First-principles data

orthorhombic Sn5ZnMg2O8 [No. 25] by DFT-HSE06 → calculated width of the largest electronic gap close to E_F 1.683 eV, calculated occupied-unoccupied gap 1.683 eV
cubic antiperovskite Ca3GeO by DFT-HSE06 → calculated width of the largest electronic gap close to E_F 0.512 eV, calculated occupied-unoccupied gap 0.512 eV; vs experiment: Ca3GeO (Imma): band gap = 0.8 eV (powder, diffuse reflectance)
CaCu2O4 [Pmna] by TPSS → calculated width of the largest electronic gap close to E_F 0.986 eV, calculated occupied-unoccupied gap 0.986 eV
Cs2RhF4Cl2 [I4/mmm], neutral Cl vacancy, 36-atom cell by DFT-PBEsol (remark: doubtful) → calculated width of the largest electronic gap close to E_F 1.030 eV
Ga5Al2Sb7 [Cm] by HISS+SOC → calculated width of the largest electronic gap close to E_F 1.066 eV, calculated occupied-unoccupied gap 1.066 eV
TiZr2Se6, neutral Ti_Zr defect in a sheet, 36-atom simulation cell by DFT-HSE06 → calculated width of the largest electronic gap close to E_F 0.862 eV, calculated occupied-unoccupied gap 0.862 eV
rhombohedral OsLi4H6 [No. 167] by DSH → calculated width of the largest electronic gap close to E_F 5.374 eV, calculated occupied-unoccupied gap 5.374 eV
trigonal Zn5HgS4Se2 [No. 156] by HSE12 → calculated width of the largest electronic gap close to E_F 2.149 eV, calculated occupied-unoccupied gap 2.149 eV
rhombohedral NiMnF6 [No. 148] by PBE0 → calculated width of the largest electronic gap close to E_F 4.316 eV, calculated occupied-unoccupied gap 4.316 eV, highest spin magnetic moment among all atomic sites 2.940 Bohr magnetons
monoclinic Fe2K6O5 [No. 8], S_O defect (site 2 of 3), 1 of 10 replaced by DFT-HSE06 → calculated width of the largest electronic gap close to E_F 2.547 eV, calculated occupied-unoccupied gap 2.547 eV, net spin magnetization integrated over the cell 0.000 Bohr magnetons, highest spin magnetic moment among all atomic sites 3.427 Bohr magnetons
rhombohedral Nb3ZrO6 [No. 148], Ta_Nb defect, 1 of 12 replaced by DD-r2SCANH → calculated width of the largest electronic gap close to E_F 2.254 eV, calculated occupied-unoccupied gap 2.254 eV
monoclinic ZrSrGe2O7 [No. 5], Ga_Ge defect, 1 of 6 replaced by LC-ωPBE (remark: doubtful) → calculated width of the largest electronic gap close to E_F 8.017 eV
ScSi2NbO8 [I-4] by DD-RSH-CAM → calculated width of the largest electronic gap close to E_F 5.567 eV, calculated occupied-unoccupied gap 5.567 eV
triclinic FeLiO3 [No. 1], neutral V_O defect (site 6 of 6), 30-atom simulation cell by GAM (remark: not the ground state) → calculated width of the largest electronic gap close to E_F 0.362 eV, calculated occupied-unoccupied gap 0.000 eV
triclinic SnPb6PTe6 [No. 1], small pair separation by DFT-r2SCAN → calculated width of the largest electronic gap close to E_F 0.509 eV, calculated occupied-unoccupied gap 0.509 eV
PtSnS [Pca21], neutral Sn-on-Pt antisite, 24-atom cell by DD-RSH-CAM → calculated width of the largest electronic gap close to E_F 0.263 eV, calculated occupied-unoccupied gap 0.263 eV
huntite-type Fe3LaB4O12, neutral V_B defect (site 2 of 2), 40-atom simulation cell by DFT (LDA) (remark: not the ground state; doubtful) → calculated width of the largest electronic gap close to E_F 0.243 eV
trigonal TiZr2S6 [No. 164], neutral V_Ti defect, 36-atom simulation cell by HSE06+D3(BJ) → calculated width of the largest electronic gap close to E_F 0.485 eV, calculated occupied-unoccupied gap 0.000 eV
KFeSSe [P2] by HISS → calculated width of the largest electronic gap close to E_F 2.513 eV, calculated occupied-unoccupied gap 2.513 eV, highest spin magnetic moment among all atomic sites 3.748 Bohr magnetons
triclinic Pb4S3Se [No. 2], neutral Li_i defect, 32-atom simulation cell by DFT-HSE06 → calculated width of the largest electronic gap close to E_F 0.816 eV, calculated occupied-unoccupied gap 0.000 eV
chalcopyrite MgSiAs2 [I-42d], Pt substituting for Si, 1 in 16 by r2SCAN+D3(BJ) (remark: doubtful) → calculated width of the largest electronic gap close to E_F 0.420 eV; vs experiment: undoped MgSiAs2 (I-42d): band gap = 1.83 eV
monoclinic Al5P4As [No. 8], neutral As_P defect (site 1 of 4), 50-atom simulation cell by DD-r2SCANH → calculated width of the largest electronic gap close to E_F 2.489 eV, calculated occupied-unoccupied gap 2.489 eV
γ-indium monoselenide [No. 160], Nb_In defect (site 2 of 2), 1 of 14 replaced by r2SCAN0 → calculated width of the largest electronic gap close to E_F 2.114 eV, calculated occupied-unoccupied gap 2.114 eV, net spin magnetization integrated over the cell 2 Bohr magnetons, highest spin magnetic moment among all atomic sites 1.391 Bohr magnetons; vs experiment: undoped InSe (γ, R3m): band gap = 1.25 eV (single crystal, 298 K, PL peak energy, exfoliated multilayer flake about 20 nm thick, photoluminescence)
hexagonal lithium niobite (LiNbO2) [No. 194], Ru_Li defect, 1 of 8 replaced by DFT-PBEsol (remark: doubtful: the cell isn't fully relaxed) → calculated width of the largest electronic gap close to E_F 0.372 eV, calculated occupied-unoccupied gap 0.000 eV